{"compound": "VW₃", "space_group": "P4/mmm, No. 123", "method": "PBEsol", "formation energy [eV/atom]": -0.08}
{"compound": "Ta8AlGaGe2", "space_group": "P422", "system": "+1.2% biaxial strain in the (001) plane", "method": "HSE06", "density of states within about 0.4 eV of the Fermi level [states/eV per atom]": 0.438, "mean in-plane stress, positive in tension [GPa]": 4.835}
{"compound": "OsHBr6", "space_group": "C2/m", "system": "at 4 GPa", "method": "TPSSh", "largest spin moment on one atom [μB]": 1.735}
{"compound": "Pb3SrNb2O9", "space_group": "P-3m1", "method": "DD-RSH-CAM", "computed band gap [eV]": 4.75}
{"compound": "Ga₂Sb₂TeS₃Se₂", "space_group": "P1, No. 1", "method": "HSE06", "formation energy [eV/atom]": -0.40}
{"compound": "HfSe₂IBr", "space_group": "C2, No. 5", "method": "r²SCAN+D3(BJ)-ATM", "hole mass (harmonic mean over directions) [m_e]": 1.847, "energy of mixing from HfSe2I2 and HfSe2Br2 in the C2/m structure [meV/atom]": 9.502}
{"compound": "CaBiS3", "space_group": "C2/m", "method": "LDA", "hole mass (harmonic mean over directions) [m_e]": 0.386}
{"compound": "Ga₂PAs", "space_group": "P3m1, No. 156", "system": "+0.5% (0001) biaxial strain", "method": "r²SCANh", "computed smallest direct gap [eV]": 1.705, "lab value": "GaP0.5As0.5 (alloy, F-43m): smallest direct gap = 2.04 eV (polycrystal, 1e+17 carriers per cm³, 300 K, electroreflectance)"}
{"compound": "Ba₂RuInO₆", "space_group": "Fm-3m, No. 225", "method": "MACE-MPA-0 (machine-learned potential)", "remark": "not the ground state", "volume [Å³/atom]": 14.4, "lab value": "Ba2RuInO6 (P-3m1): volume = 14.34 Å³/atom (diffraction)"}
{"compound": "ScIrRhGa", "space_group": "F-43m, No. 216", "method": "MACE-MPA-0 (machine-learned potential)", "bulk modulus [GPa]": 189}
{"compound": "VF₂Cl₂", "space_group": "P2/c, No. 13", "system": "3 GPa", "method": "r2SCAN", "largest spin moment on one atom [μB]": 0.905}
{"compound": "GaAlBAs₃", "space_group": "P3m1, No. 156", "system": "10 GPa", "method": "WC", "volume [Å³/atom]": 18.0}
{"compound": "K₄Pt₂S₂TeSe", "space_group": "Cm, No. 8", "method": "r2SCAN", "remark": "without LO-TO splitting", "highest zone-center phonon frequency [cm-1]": 309}
{"compound": "Au2SnGeTe4", "space_group": "Fmm2", "method": "HSE06", "formation energy [eV/atom]": -0.05}
{"compound": "Y6NbS12", "space_group": "R-3", "method": "PBEsol", "density of states within about 0.4 eV of the Fermi level [states/eV per atom]": 0.459, "shear modulus (Hill average) [GPa]": 12.73, "Young's modulus (Hill average) [GPa]": 36.00, "elastic constant C11 [GPa]": 101.0, "elastic constant C12 [GPa]": 70.34, "elastic constant C13 [GPa]": 46.90}
{"compound": "BaZn₂Ni", "space_group": "R3m, No. 160", "method": "LDA", "density of states within about 0.2 eV of the Fermi level [states/eV per atom]": 0.666, "mean Fermi velocity [10⁵ m/s]": 4.548}